{"compound": "ordered Ga0.4Al0.6P (010)", "space_group": "Cm", "system": "7.7-Å-thick slab", "method": "r²SCAN", "calculated smallest direct gap [eV]": 1.850}
{"compound": "ordered InSe0.5S0.5", "space_group": "R3m", "system": "2D form, 1-layer", "method": "HSE06@PBE", "calculated smallest direct gap [eV]": 2.531}
{"compound": "InS", "space_group": "P6_3/mmc", "system": "2D form, 3-layer slab", "method": "r2SCAN+D4", "calculated smallest direct gap [eV]": 1.588, "measured": "bulk InS (orthorhombic, Pnnm): smallest direct gap = 2.58 eV (single crystal, 10 K, optical absorption)"}
{"compound": "HfSSe", "space_group": "P-3m1", "method": "PBE0@PBE", "calculated smallest direct gap [eV]": 3.166}
{"compound": "ordered W0.5Mo0.5S1.5Se0.5", "space_group": "Cm", "system": "2D form, 1-layer", "method": "HSE", "calculated smallest direct gap [eV]": 2.359}
{"compound": "Ga2AsCl (100)", "space_group": "Pmn2_1", "system": "7.9-Å-thick slab", "method": "GGA-PBEsol", "remark": "doubtful: the cells may differ in a second way, such as a distortion that only some of them made, so their differences needn't come from the stated change", "calculated smallest direct gap [eV]": 1.255}
{"compound": "tetragonal SiS2", "space_group": "I-42d", "method": "PBE+D3(BJ)", "calculated smallest direct gap [eV]": 2.900}
{"compound": "CsRbI2", "system": "(11-20) film, about 11 Å thick ({110} on the underlying cubic axes)", "method": "GGA-PBE", "calculated smallest direct gap [eV]": 3.429}
{"compound": "Te2As2S (010)", "space_group": "C2/m", "system": "7.7-Å-thick slab", "method": "HSE06@PBE", "calculated smallest direct gap [eV]": 1.349}
{"compound": "CO2", "system": "(0001)-cut slab, approximately 8 Å thick", "method": "HSE06@PBE", "calculated smallest direct gap [eV]": 7.747}
{"compound": "ordered ZnSe0.5Te0.5", "space_group": "P3m1", "method": "HSEsol", "calculated smallest direct gap [eV]": 1.391, "measured": "ZnSe0.5Te0.5 (alloy, F-43m): band gap = 2.3 eV"}
{"compound": "Sb2S3", "space_group": "C2/m", "system": "2D form, 2-layer slab", "method": "HSE06@PBE", "calculated smallest direct gap [eV]": 1.697, "measured": "bulk Sb2S3 (Pnma): smallest direct gap = 1.72 eV (single crystal, direct, optical absorption)"}
{"compound": "Zn3S2Se (010)", "space_group": "Cc", "system": "11.4-Å-thick slab", "method": "DFT-LDA", "calculated smallest direct gap [eV]": 2.145}
{"compound": "Sn4PbS3Te2 (11-20)", "space_group": "R3m", "system": "8.6-Å-thick slab", "method": "GGA-PBE", "calculated smallest direct gap [eV]": 1.006}
{"compound": "Ta2O5", "space_group": "Cmmm", "method": "DFT-LDA", "calculated smallest direct gap [eV]": 2.731, "measured": "Ta2O5 (Amm2): band gap = 4.0 eV (powder, diffuse reflectance)"}
{"compound": "AlBNP (11-20)", "space_group": "P3m1", "system": "11.1-Å-thick slab", "method": "HSE06@PBE", "calculated smallest direct gap [eV]": 2.320}
{"compound": "PtPBr", "space_group": "P3m1", "system": "2D form, 3-layer slab", "method": "PBE+D3(BJ)", "calculated smallest direct gap [eV]": 1.459}
{"compound": "LiBGeO4", "space_group": "I-4", "method": "RPBE", "calculated smallest direct gap [eV]": 5.043}
{"compound": "MgCdZn2O4", "space_group": "Amm2", "method": "WC", "calculated smallest direct gap [eV]": 0.633}
{"compound": "α-Ga2O3", "space_group": "R-3c", "system": "(0001) surface, 9.1 Å film", "method": "WC", "calculated smallest direct gap [eV]": 2.657, "measured": "bulk Ga2O3 (α (corundum), R-3c): smallest direct gap = 5.3 eV"}
{"compound": "LiCl", "system": "(10-10)-cut slab, approximately 14 Å thick", "method": "HSE06@PBE", "calculated smallest direct gap [eV]": 7.058}
{"compound": "BiCuSeO", "space_group": "P4/nmm", "method": "DFT-LDA", "calculated smallest direct gap [eV]": 0.411}
{"compound": "ordered CdS0.25Se0.25Te0.5", "space_group": "Cm", "method": "HSE06@PBE", "calculated smallest direct gap [eV]": 0.830}
{"compound": "Ga2PAs", "space_group": "P3m1", "method": "PBEsol+D3(BJ)", "calculated smallest direct gap [eV]": 0.883, "measured": "GaP0.5As0.5 (alloy, F-43m): smallest direct gap = 2.04 eV (polycrystal, 1e+17 carriers per cm³, 300 K, electroreflectance)"}
{"compound": "Al2PAs", "space_group": "Pmn21", "method": "GGA-PBEsol", "calculated smallest direct gap [eV]": 1.554}
{"compound": "Ga5As2Sb3", "system": "(100) film, about 8 Å thick ({110} on the underlying cubic axes), with P for the outermost As", "method": "r2SCAN+rVV10", "calculated smallest direct gap [eV]": 1.016}
{"compound": "ordered In0.5Ga0.5Se", "space_group": "P6_3mc", "system": "2D form, 4-layer slab", "method": "HSE06@PBE", "calculated smallest direct gap [eV]": 1.202}
{"compound": "Sb2Te3", "space_group": "R-3m", "system": "2D form, 2-layer slab", "method": "PBE+D3(BJ)", "calculated smallest direct gap [eV]": 0.429}
{"compound": "SrCeO3 (11-20)", "space_group": "P3m1", "system": "7.7-Å-thick slab", "method": "HSE", "calculated smallest direct gap [eV]": 3.639}
{"compound": "rock-salt LiBr (001)", "space_group": "Fm-3m", "system": "13.8-Å-thick slab", "method": "HSE06@PBE", "calculated smallest direct gap [eV]": 6.013, "measured": "bulk LiBr (rock salt, Fm-3m): band gap = 7.6 eV (mostly low-temperature values)"}
{"compound": "AlInO3 (10-10)", "space_group": "P6_3/mmc", "system": "5.6-Å-thick slab", "method": "GGA-PBEsol", "calculated smallest direct gap [eV]": 1.576}
{"compound": "Ga2Al3As5", "space_group": "Imm2", "system": "(100) surface, 6.1 Å film", "method": "GGA-PBE", "calculated smallest direct gap [eV]": 0.629}